Calculated properties

Compound  Space group  Case  Theory  Remark  top zone-centre optical mode [cm-1]  measured
intermetallic ZnSnBi$_{2}$  I$\bar{4}$2d  -0.75% uniaxial strain along [001]  PET-OMat-S (machine-learned potential)  without LO-TO splitting  158  -
HfSi$_{2}$C$_{3}$  P3m1  -  MACE-MPA-0 (machine-learned potential)  without LO-TO splitting  806  -
GdVO$_{4}$ (gadolinium vanadium oxide)  P4/nbm  -  r²SCAN  without LO-TO splitting  818  GdVO4 (I41/a): highest zone-centre phonon = 830 cm⁻¹ (Raman)
SnGe$_{2}$Si$_{3}$N$_{8}$  R$\bar{3}$m  -  LDA  without LO-TO splitting  880  -